First-principles data

Compound	Space group	Case	Functional	Remark	Result	experiment
strontium tin oxide Sr2SnO4	Cmce	-2% biaxial strain in the (100) plane	HSE06 hybrid DFT	-	average volume per atom 14.5 A^3/atom	-
Ag2O7P2	C2/m	+2.25% shear strain between [001] and [010]	HSE06 hybrid DFT	-	calculated energy band gap 0.52 eV	-
magnesium niobium iodide MgNbI4	R-3m	-	SCAN+rVV10	doubtful: a missing or small moment may come from starting with too little spin, or none	average DOS within approximately ±0.2 eV of the Fermi level 0.450 states/eV per atom	-
BN	Fmm2	at 0.5 GPa	GW (G0W0@HSE06)	-	calculated lowest direct bandgap 6.903 eV	BN (hexagonal (layered), P63/mmc): smallest direct gap = 6.42 eV (film, 300 K, photocurrent excitation spectroscopy)
intermetallic MnCo4Pd	P2/m	-	N12	-	calculated energy band gap 0.00 eV	-
indium copper antimonide InCuSb	F-43m	-	r2SCAN meta-GGA	doubtful	average DOS within approximately ±0.2 eV of the Fermi level 0.396 states/eV per atom; average Fermi velocity 10.25 10⁵ m/s	-
Mg3In2O6	R3m	-	HSE06 hybrid DFT	-	calculated lowest direct bandgap 3.089 eV	-
beryllium cadmium zinc telluride Be2CdZn3Te6	P3m1	-	HSE06 hybrid DFT	-	calculated lowest direct bandgap 2.228 eV; directional harmonic mean hole mass ⟨1/mh*⟩⁻¹ 0.395 m_0	-
Zn2GaAl2	P-3m1	-	DFT-LDA	-	average DOS within approximately ±0.2 eV of the Fermi level 0.362 states/eV per atom	-
PbMg3Se2Te2	Amm2	-	GW (G0W0@HSE06)	-	calculated energy band gap 2.87 eV	-
Li2AgZn	P4/mmm	at 6 GPa	HISS	-	average DOS within approximately ±0.2 eV of the Fermi level 0.261 states/eV per atom	-
intermetallic HfZnGa2	P4/mmm	-	DFT-LDA	-	formation enthalpy -0.49 eV atom⁻¹	-
lanthanum copper germanide LaCu2Ge2	I4/mmm	-	GGA-PBEsol	without LO-TO splitting	maximum zone-center phonon frequency (no LO-TO splitting) 231 cm-1	-
Al2GeP2Si	Cm	-	r²SCAN+D3(BJ)	-	average volume per atom 20.7 A^3/atom	-
ClCsKO2	Cm	-	HSEsol+SOC	-	average volume per atom 26.5 A^3/atom	-
intermetallic RuPt3Ni2	P3m1	-	rMS-RPBEl	-	average volume per atom 13.6 A^3/atom	-
C2Si2Ti3V	P3m1	-	MACE-MPA-0 (machine-learned potential)	-	formation enthalpy -0.75 eV atom⁻¹	-
Cu2Hg2In2Te3S3	P1	-	r2SCAN meta-GGA	-	formation enthalpy -0.38 eV atom⁻¹	-
calcium scandium oxide Ca3Sc4O9	R3	-	GGA-PBEsol	-	static k value 18.8	-
C6Cs2N6OsZn	Fm-3m	-	MACE-MPA-0 (machine-learned potential)	without LO-TO splitting	maximum zone-center phonon frequency (no LO-TO splitting) 2148 cm-1	-
BCRh6Sm2	Fm-3m	-	WC	-	total magnetic moment per atom 1.00 Bohr magnetons per atom	-
Mg5S4Se	R3m	-	mTASK	-	electron band mass 0.43 m_0	-
Cd7MgSSe7	P3m1	-1.5% biaxial strain in the (0001) plane	GGA-PBEsol	-	average volume per atom 27.0 A^3/atom	-
tantalum aluminum silicide Ta2Al3Si	Fmmm	-	RPA@r²SCAN	-	formation enthalpy -0.01 eV atom⁻¹	-